compound	space group	system	expt.	functional	remark	result
cubic magnesium phosphide(111) surface	Pn-3m	10.4 Å film	-	PBE0@PBE	-	ionization potential 5.00 eV
CuAu-type BiNa(110) surface	-	9.6 Å film	-	DFT-PBEsol	-	mean density of states in a window of roughly ±0.2 eV centred on E_F 0.430 states/eV per atom
MgZn4O5	Cm	neutral Zn vacancy (site 3 of 4), 30-atom cell	Mg0.2Zn0.8O (wurtzite, P63mc): band gap 3.58 eV (film, 300 K, UV-Vis transmittance and reflectance)	DFT (LDA)	-	calculated widest DOS gap near the Fermi level E_F 1.392 eV; calculated E_gap (HOMO-LUMO) 0.000 eV
zinc-blende copper(I) bromide(110) surface	-	11.8 Å film	-	PW91	doubtful: the cells may differ in a second way, such as a distortion that only some of them made, so their differences needn't come from the stated change	E_surf 0.00 J m-2
NiAs-type VP	P63/mmc	-	-	DFT (LDA)	-	mean density of states in a window of roughly ±0.2 eV centred on E_F 0.621 states/eV per atom
rhombohedral SnPbS2(11-20) surface	R-3m	8.4 Å film	-	DFT-PBE	-	E_vac − E_CBM 3.39 eV
trigonal Ga2InScO6(10-10) surface	P-3m1	5.7 Å film	-	PBE+rVV10L	doubtful: it includes the strain energy of another functional's geometry	E_surf 0.94 J m-2
hcp zirconium(0001) surface	-	10.3 Å film	Zr (P63/mmc): work function 4.13 eV (thermionic emission)	revPBE	-	vacuum work function 4.04 eV
monoclinic ZnBa2O3(001) surface	C2/c	6.2 Å film	-	DFT (LDA)	doubtful: it includes the strain energy of another functional's geometry	E_surf 1.12 J m-2
orthorhombic manganese(III) arsenate	Cmcm	-	-	DFT (LDA)	doubtful: the average over energy may be far from the value at the Fermi level itself, and can even change the other way	electron spin polarization in an energy window around E_F 97.18 %
rhombohedral Al3BAs4	R3m	neutral arsenic antisite on the boron site (As_B), 32-atom cell, from the pure elements	-	DFT-PBE	doubtful: it includes the strain energy of another functional's geometry	formation energy E_f -0.32 eV
rhombohedral dicalcium nitride(11-20) surface	R-3m	9.0 Å film	Ca2N (R-3m): work function 3.5 eV (photoemission)	DFT (r2SCAN)	-	vacuum work function 2.26 eV
LiGaCl4	C2/m	sheet, 3 layers	-	DFT (LDA)	-	ionization potential 7.93 eV
Au3CuSn4	P-3m1	-	-	PBE+D3(BJ)	-	mean density of states in a window of roughly ±0.4 eV centred on E_F 0.341 states/eV per atom
monoclinic MnKS2(001) surface	C2/c	9.7 Å film	-	RPBE+U	doubtful: it includes the strain energy of another functional's geometry	E_surf 0.14 J m-2
Hf2CN	P-3m1	(10-10) surface, 8.2 Å film	-	DFT (r2SCAN)	-	mean density of states in a window of roughly ±0.2 eV centred on E_F 0.523 states/eV per atom